[SevenNet-0 (machine-learned potential)] Co5IrSc6 in Cmmm, [001] axis strained uniaxially by +4.5%: strain energy = 8.252 meV per atom, applied uniaxial stress (σ > 0 for tension) = 3.930 GPa
[PBEsol] V2ScB6 in P6/mmm, P6/mmm ordered phase, 42% dissimilar pairs: bulk modulus = 261 GPa
[OFR2] C8H14O6Se2 in P-1 (remark: doubtful): average electron effective mass = 1.90 mₑ
[r2SCAN] PbTl2Br4 in C2/m, -3.6% strain along [100], no Poisson relaxation: average electron effective mass = 0.28 mₑ
[HSE06] AlMg2Si2 in Immm, [010] axis strained uniaxially by +1.6%: mean density of states in a window of roughly ±0.2 eV centred on EF = 0.297 states/eV per atom, strain energy = 2.111 meV per atom, applied uniaxial stress (σ > 0 for tension) = 2.306 GPa
[PBEsol+D3] orthorhombic SiS2 in Ibam, -3% biaxial strain parallel to (010) (remark: doubtful: it relaxed to a cell whose proportions differ from the given one's by over 8%): volume = 22.2 Å^3/atom; vs measured: unstrained SiS2 (Ibam): volume 24.96 Å³/atom (diffraction)
[r2SCAN] Sn2ZrO4 in P42/mbc: elastic stiffness constant C33 = 176.9 GPa, elastic stiffness constant C44 = 25.81 GPa, νH = 0.359
[r2SCAN] Sn2TiMnPr in I-4m2 (remark: doubtful): ΔEf = -0.53 eV atom⁻¹